At the DFT-PBEsol level, Al$_2$LaLuO$_6$ (space group R32) shows a V/N of 10.5 Å³/atom.

According to DFT-PBEsol, C$_2$ScTa (space group Imma) has a V/N of 11.4 Å³/atom.

At the DFT (LDA) level, ordered Hf$_{0.75}$Ti$_{0.25}$O$_2$ (space group Cmmm) shows a V/N of 10.0 Å³/atom.

At the DFT-PBE level, CHfMo$_5$N$_5$ (space group P3m1) (-2.25% (0001) biaxial strain) shows a V/N of 10.1 Å³/atom.

According to MACE-MPA-0 (machine-learned potential), GeHf$_2$O$_8$Zr (space group Pmm2) has a V/N of 11.2 Å³/atom.

According to DFT (LDA), rutile O$_2$Sn (space group P4$_2$/mnm) (uniaxial strain ∥ [001]: -2%) has a V/N of 12.1 Å³/atom. In experiments on unstrained O2Sn (P42/mnm), the volume is 11.92 Å³/atom (diffraction).

At the LAK level, CuAu-I ordered InGaAs2 (space group P-4m2) shows a V/N of 26.8 Å³/atom.

At the SCAN level, 4H-CGe (space group P6$_3$mc) shows a V/N of 12.0 Å³/atom.

According to MACE-MPA-0 (machine-learned potential), AsGaIn$_2$Li$_4$ (space group R$\bar{3}$m) has a V/N of 17.9 Å³/atom.

According to MACE-MPA-0 (machine-learned potential), HfO$_6$PbSnTi (space group F$\bar{4}$3m) has a V/N of 13.3 Å³/atom.

At the SevenNet-0 (machine-learned potential) level, As$_2$Cr$_2$I$_2$V (space group C2/m) (+1% (001) biaxial strain) shows a V/N of 23.5 Å³/atom.

At the PET-OMat-S (machine-learned potential) level, ordered Hf$_{0.5}$Ti$_{0.5}$WO$_4$ (space group P2/m) (+1.2% (001) biaxial strain) (remark: doubtful: it relaxed to a cell whose proportions differ from the given one's by over 8%) shows a V/N of 12.1 Å³/atom.